Zn6S3Se2Te in P3m1, trigonal was studied in hybrid DFT (HSE06), where its theoretical widest band gap in the vicinity of the Fermi level equals 1.236 eV and its theoretical energy of the lowest unoccupied state relative to the highest occupied state equals 1.236 eV.
Within DFT (r2SCAN), Se substituting for Nb in rhombohedral KNbO3 in R3m (1 in 9) is found to have a theoretical widest band gap in the vicinity of the Fermi level of 2.153 eV and a theoretical energy of the lowest unoccupied state relative to the highest occupied state of 0.707 eV.
Within DFT (r2SCAN), an iridium dopant on a vanadium site (Ir_V) in ScVO4 in C2/c, monoclinic (on 1 of 4 sublattice sites) is found to have a theoretical widest band gap in the vicinity of the Fermi level of 0.468 eV and a theoretical energy of the lowest unoccupied state relative to the highest occupied state of 0.468 eV. In the lab, undoped ScVO4 (I41/amd) shows an optical gap of 3.49 eV (77 K, lowest band of the luminescence excitation spectrum).
Within DFT (LDA), SiO2 in I41/amd, tetragonal is found to have a theoretical widest band gap in the vicinity of the Fermi level of 5.675 eV and a theoretical energy of the lowest unoccupied state relative to the highest occupied state of 5.675 eV. As measured, SiO2 (amorphous, fused silica) has a band gap of 9.0 eV (298 K).
A neutral As vacancy in Ga3AlP2As2 in Fmm2 (32-atom cell) was studied in hybrid DFT (HSE06), where its theoretical widest band gap in the vicinity of the Fermi level equals 0.570 eV, its theoretical energy of the lowest unoccupied state relative to the highest occupied state equals 0.159 eV, its M_tot per cell equals 1 μ_B and its max. atomic spin moment m_s equals 0.106 μ_B.
A neutral vacant phosphorus site (Va_P) (4-fold site) in SrP4 in P21/c, monoclinic (30-site supercell) was studied in hybrid DFT (HSE06) (remark: doubtful), where its theoretical widest band gap in the vicinity of the Fermi level equals 0.474 eV.
Within rVV10, a neutral Zr vacancy (next to 2 S and 4 Se) in HfZrSSe3 in P2/m (24-atom cell) is found to have a theoretical widest band gap in the vicinity of the Fermi level of 0.403 eV and a theoretical energy of the lowest unoccupied state relative to the highest occupied state of 0.403 eV.
Within hybrid DFT (HSE06), Ga4Al4P7As in R3m, rhombohedral is found to have a theoretical widest band gap in the vicinity of the Fermi level of 1.751 eV and a theoretical energy of the lowest unoccupied state relative to the highest occupied state of 1.751 eV.